DFT results

In2GaAlO6 (Cm), +0.75% uniaxial strain along [010]
functional: MACE-MPA-0 (machine-learned potential)
cell volume per atom: 12.3 Å³/atom

AgNaF2 (P4/mmm)
functional: BLYP
calculated smallest direct gap: 2.096 eV

Cd3MgS2Se2 (Cmm2)
functional: PBEsol
crystallographic density D_x: 4.678 g/cc
mean nearest-neighbor separation: 2.515 Å
cell parameter a: 8.367 Å
b lattice parameter: 8.373 Å
lattice parameter c: 5.914 Å
⟨d_NN⟩ (Mg site, 4-fold coordination): 2.511 Å

GeSi2N4 (Cc), under uniaxial strain of -1.6% in the [010] direction
functional: PBE
cell volume per atom: 10.3 Å³/atom

NbYO4 (Pmc2_1)
functional: MACE-MPA-0 (machine-learned potential)
G_Hill: 53.15 GPa
modulus of elasticity (Hill average): 138.9 GPa
Hill-averaged Poisson ratio: 0.307
longitudinal wave velocity of the polycrystalline aggregate: 5.995 km/s
shear sound speed (polycrystalline): 3.163 km/s
Debye temperature from elastic constants: 450.0 K

B3Sb2As (Imm2), -0.75% (001) biaxial strain
functional: PBEsol
remark: without LO-TO splitting
highest-frequency Γ mode without LO–TO splitting: 680 1/cm

Ba3P2O8 (R-3m)
functional: r2SCAN
remark: doubtful: it includes the strain energy of another functional's geometry
formation energy from the elements: -3.17 eV/atom
experiment: formation enthalpy = -992 kcal/mol, or -3.31 eV/atom (298 K)

InSc2YN4 (P4mm), -2.25% (001) biaxial strain
functional: PBE
lowest zone-center optical phonon frequency (negative if imaginary): 104.9 1/cm

Pd2BaP2 (P4/mmm), at p = 0.5 GPa
functional: CHGNet 0.3.0 (machine-learned potential)
remark: without LO-TO splitting
highest-frequency Γ mode without LO–TO splitting: 284 1/cm

BiCsF6 (R-3)
functional: GW (G₀W₀@PBE)
calculated smallest direct gap: 6.476 eV

elpasolite Cs2LiLaCl6 (Fm-3m)
functional: HSE06
calculated E_gap: 6.35 eV

Nb4NaO5F (P4/mmm), -2% (001) biaxial strain
functional: PBEsol
calculated E_gap: 0.00 eV

MoSSe, two-dimensional (2D) nanosheet
functional: PBEsol
m_h* (harmonic average over directions): 0.660 m₀

NbLi2Se2 (P-4m2), P-4m2 chemical order, 33% hetero-pairs
functional: PBEsol
cell volume per atom: 20.1 Å³/atom

HfAl2CaO6 (P4/mmm)
functional: r2SCAN
crystallographic density D_x: 6.326 g/cc
mean nearest-neighbor separation: 1.962 Å
cell parameter a: 3.636 Å
lattice parameter c: 7.315 Å
⟨d_NN⟩ (Ca site, 12-fold coordination): 2.680 Å

Ba2TiSnO6 (Fm-3m)
functional: PBE
calculated E_gap: 2.63 eV

PtRu (R-3m)
functional: LDA (VWN)
density of states N(E) averaged over approximately E_F ± 0.2 eV: 1.418 states/eV per atom
mean Fermi velocity ⟨v_F⟩: 4.338 10⁵ m/s

KLaZr2O6 (I-42m), -2.4% biaxial strain in the (001) plane
functional: r2SCAN+rVV10
CBM effective mass: 1.19 m₀

AlB2N3 (P6_3mc), +0.5% (0001) biaxial strain
functional: PBEsol
cell volume per atom: 7.5 Å³/atom

CaZrP2 (R-3m)
functional: MACE-MPA-0 (machine-learned potential)
cell volume per atom: 21.3 Å³/atom

Zn2SeTe (P2), (100)-plane biaxial strain: +2.4%, cell clamped out of plane
functional: PBEsol
calculated E_gap: 0.30 eV
experiment: unstrained ZnSe0.5Te0.5 (alloy, F-43m): band gap = 2.12 eV

NbInBa2O6 (P4/mmm), (001)-plane biaxial strain: +1%, cell clamped out of plane
functional: PBE
remark: doubtful
CBM effective mass: 0.47 m₀

Al3Ga5P4As4 (R3m)
functional: PBEsol+D3(BJ)
m_h* (harmonic average over directions): 0.226 m₀

tetragonal rutile VO2, +0.5% (001) biaxial strain
functional: PBEsol
remark: doubtful
cell volume per atom: 9.6 Å³/atom
experiment: unstrained VO2 (P42/mnm): volume = 9.77 Å³/atom (diffraction)

NaLiCo2O3 (P212121)
functional: r2SCAN
magnetization M: 0.00 μB/atom

L10 ZnPt (P4/mmm), -0.5% (001) biaxial strain
functional: PBE
lowest zone-center optical phonon frequency (negative if imaginary): 148.1 1/cm

BiSi3 (Im-3m), -1% biaxial strain in the (001) plane
functional: WC
calculated E_gap: 0.00 eV

Cd2MgSe3 (P3m1), P3m1 chemical order, 17% hetero-pairs
functional: rSCAN
remark: doubtful: it includes the strain energy of another functional's geometry
formation energy from the elements: -0.98 eV/atom

hcp Ag (P6_3/mmc), -3.6% (0001) biaxial strain
functional: EAM (force field)
strain energy E_s: 32.48 meV atom⁻¹
⟨σ_∥⟩ (tension positive): -9.352 GPa

PbLi2Sb2O7 (I4/mmm)
functional: r2SCAN
CBM effective mass: 0.43 m₀

InAlSb2 (R3m), -2% uniaxial strain along [0001]
functional: PBE
cell parameter a: 4.561 Å
lattice parameter c: 21.82 Å
crystallographic density D_x: 4.883 g/cc
mean nearest-neighbor separation: 2.722 Å
minimum first-shell distance around Sb: 2.663 Å
longest Sb bond length in the first coordination shell: 2.839 Å

TaNbN2 (P-3m1), in the unit cell of HfTaN2
functional: r2SCAN
remark: doubtful: the average over energy may be far from the value at the Fermi level itself, and can even change the other way
density of states N(E) averaged over approximately E_F ± 0.2 eV: 0.334 states/eV per atom